DFT results

NaCdVO₄ (Cmcm, No. 63) by DFT-r2SCAN → ΔE_f -2.20 eV atom⁻¹
Li₂MgPd₃In₂ (Pmmm, No. 47), NSP calculation by r2SCAN+rVV10 → ΔE_f -0.56 eV atom⁻¹
CsCdBS₃ (Aem2, No. 39) by DFT-r2SCAN → density 3.45 g/cm3, energy above the convex hull of competing phases 46 meV/atom
TaOs₂Be (Fm-3m, No. 225) by DFT-PBE → ΔE_f -0.19 eV atom⁻¹
Tl₄YAgTe₄ (P2₁/m, No. 11) by r2SCAN+rVV10 → bulk modulus 27 GPa
Rb₁₃Fe₄O₁₇ (P1, No. 1) by r2SCAN+U → calculated E_gap 0.42 eV
Rb₂LiTaO₄ (I-4, No. 82) by r2SCAN+rVV10 → ΔE_f -2.51 eV atom⁻¹
NbBr₄F (I-4, No. 82) by vdW-DF-cx → net magnetization 0.00 Bohr magnetons per atom
BeAl₂C₂ (R-3m, No. 166) by DFT-r2SCAN → net magnetization 0.00 Bohr magnetons per atom
Cu₂ZnCl₄ (I-4, No. 82) by DFT-r2SCAN → ΔE_f -0.91 eV atom⁻¹
Zn₂MnCr₃O₈ (C2, No. 5) by DFT-r2SCAN → net magnetization 0.00 Bohr magnetons per atom
K2WCl6 (Fm-3m) by DFT-PBE → net magnetization 0.22 Bohr magnetons per atom
orthorhombic Sr₂Si by DFT-r2SCAN → density 3.37 g/cm3, energy above the convex hull of competing phases -35 meV/atom, cohesive energy per atom 3.22 eV atom⁻¹
RbMgP (P4/nmm, No. 129) by DFT-HSE06 → calculated E_gap 2.28 eV
β-SbO2 (C2/c) by diffusion Monte Carlo on cohesion (with LDA's fixed nodes) → DMC cohesive energy 4.31 eV atom⁻¹; vs experiment: SbO2 (phase not stated): cohesive energy 4.1853 eV per atom (0 K)
Cs(PF₆)He₂ (Fm-3m, No. 225) by r2SCAN0 → ΔE_f -2.49 eV atom⁻¹
half-Heusler ZrCoSb by DFT-PBE → ΔE_f -0.76 eV atom⁻¹
Rb₂NiO₃ (C2/c, No. 15) by r2SCAN+U → ΔE_f -1.16 eV atom⁻¹
LuCrSe3 (Cmcm) by DFT-r2SCAN → net magnetization 0.60 Bohr magnetons per atom
MgAlSiN₃ (Cc, No. 9) by DFT-r2SCAN → r2SCAN electronic dielectric constant 4.12
clinopyroxene CaCoSi₂O₆ by r2SCAN+U → max. atomic moment 2.63 Bohr magnetons, magnetisation μ_0M 0.00 T, min(E_non-FM) − E_FM -2 meV per magnetic atom; vs experiment: ordered moment 3.3 μB (for Co, neutron powder diffraction)
LaRuRh₂Ge₂ (Cmmm, No. 65) by DFT-r2SCAN → density 9.36 g/cm3, energy above the convex hull of competing phases 56 meV/atom, cohesive energy per atom 5.57 eV atom⁻¹, density of states at the Fermi level 0.33 per eV per atom
RbCrI3 (C2/c) by r2SCAN+rVV10 → net magnetization 0.00 Bohr magnetons per atom
ScMnGa₅ (P4/mmm, No. 123) by DFT-r2SCAN → V/N 16.8 Å³/atom
CoHfF6 (P312) by r2SCAN+U (remark: the magnetic order is undecided) → max. atomic moment 2.66 Bohr magnetons, magnetisation μ_0M 0.00 T, min(E_non-FM) − E_FM 0.0 meV per magnetic atom
CoZrF₆ (R-3m, No. 166) by r2SCAN+U → density 3.32 g/cm3, energy above the convex hull of competing phases 23 meV/atom
K₃CrI₃Cl₂ (C2/c, No. 15) by r2SCAN+U+rVV10 (remark: the magnetic order is undecided) → max. atomic moment 3.73 Bohr magnetons, magnetisation μ_0M 0.15 T, min(E_non-FM) − E_FM 0.0 meV per magnetic atom
Gd2Ni (I4/mcm) by DFT-r2SCAN → V/N 24.2 Å³/atom
CaLaCrO4 (Aem2) by DFT-r2SCAN → ΔE_f -3.16 eV atom⁻¹
ZnAl₂Te₄ (C222₁, No. 20) by DFT-HSE06 → calculated E_g^dir 2.26 eV
zircon-type ScVO₄ by DFT-r2SCAN → density 3.78 g/cm3, energy above the convex hull of competing phases -55 meV/atom, cohesive energy per atom 6.48 eV atom⁻¹; vs experiment: density 3600 kg/m³
BeHF (P-4) by r2SCAN+rVV10 → density 1.68 g/cm3, energy above the convex hull of competing phases 32 meV/atom, cohesive energy per atom 4.15 eV atom⁻¹